DFT results

Within GGA-PBEsol, HfNb2N3 in P-3m1 is found to have a density of states within about 0.2 eV of the Fermi level of 0.434 states/eV per atom.
Within PET-MAD-S 1.6 (machine-learned potential), In2GaAlS6 in P-6m2 (at 1.5 GPa) is found to have a volume of 21 Å³/atom.
NbTiSe3Te in P3m1 (+1.5% biaxial strain in the (0001) plane) was studied in rev-vdW-DF2, where its volume equals 23 Å³/atom.
Within GGA-PBEsol, Ba2TiSnO6 in P4/mmm (+2.4% biaxial strain in the (001) plane, other dimensions held) is found to have an energy relative to the unstrained cell of 16.96 meV/atom and a mean in-plane stress, positive in tension of 8.311 GPa.
Within PBE+U, Ba2Ni3F10 in C2/m is found to have a volume of 14 Å³/atom. Measurements on it find a volume of 13.36 Å³/atom (diffraction).
ordered In0.5Al0.5Te in R-3m was studied in GGA-PBE, where its volume equals 29 Å³/atom.
Within GGA-PBE, Co6Ge4C in P6_3/mmc is found to have a largest spin moment on one atom of 0.000 μB.
Within GGA-PBEsol, SrCaPI in Pmm2 is found to have a volume of 41 Å³/atom.
Within WC, rutile TiO2 in P42/mnm (+1.5% biaxial strain in the (001) plane) is found to have a volume of 11 Å³/atom. Experiment gives unstrained TiO2 (P42/mnm) a volume of 10.41 Å³/atom (diffraction).
MoVTe4 in P-6m2 (+0.75% biaxial strain in the (0001) plane) was studied in r²SCAN, where its magnetic moment equals 0.2 μB/atom.
Within r²SCAN, P2Se5 (phosphorus pentaselenide) in Fdd2 is found to have a theoretical smallest direct gap of 0.919 eV.
PbZnSe2 in P3m1 was studied in HSE06@PBE, where its theoretical smallest direct gap equals 1.870 eV.
Cd4S2SeTe in Pm was studied in LDA, where its density of states within about 0.2 eV of the Fermi level equals 0.143 states/eV per atom.
rock-salt titanium nitride was studied in GGA-PBEsol, where its volume equals 9 Å³/atom. Experimentally, TiN (Fm-3m) has a volume of 9.51 Å³/atom (diffraction).
A freestanding sheet of Ta2W2MoS10 was studied in optB88-vdW, where its work function equals 6.0 eV.
SrGa2 (strontium digallide) in P6/mmm (-3% uniaxial strain along [1-100]) was studied in PET-MAD-S 1.6 (machine-learned potential), where its energy relative to the unstrained cell equals 7.592 meV/atom and its uniaxial stress, positive in tension equals -3.261 GPa.
Within HSE, ordered Sc0.5Al0.5N in P3m1 is found to have a theoretical band gap of 4.4 eV.
Within PET-OMAD-S (machine-learned potential), W2MoGeSi5 in Cm (+0.75% biaxial strain in the (001) plane) is found to have a volume of 14 Å³/atom.
In2GaP3 in P3m1 was studied in r²SCAN, where its shear modulus (Hill average) equals 39.03 GPa, its Young's modulus (Hill average) equals 99.31 GPa, its elastic constant C11 equals 129.8 GPa, its elastic constant C12 equals 45.22 GPa and its elastic constant C13 equals 39.18 GPa.
ReCrO4 in Immm (+2.25% uniaxial strain along [001]) was studied in MACE-MPA-0 (machine-learned potential), where its energy relative to the unstrained cell equals 4.653 meV/atom and its uniaxial stress, positive in tension equals 5.914 GPa.
BiAl3O6 in R3 was studied in WC, where its theoretical band gap equals 2.6 eV.
ordered In0.75Al0.25As in Cc was studied in LAK (remark: doubtful: it includes the strain energy of another functional's geometry), where its formation energy equals -0.5 eV/atom.
NaInI4 (sodium tetraiodoindate) in P3m1 was studied in r2SCAN+D4, where its volume equals 35 Å³/atom. When NaInI4 (P21/c) is measured, the volume is 42.34 Å³/atom (diffraction).
zinc-blende Si0.5Ge0.5 was studied in GGA-PBE (remark: doubtful: it includes the strain energy of another functional's geometry), where its energy relative to the R3 structure equals -8.12 meV/atom.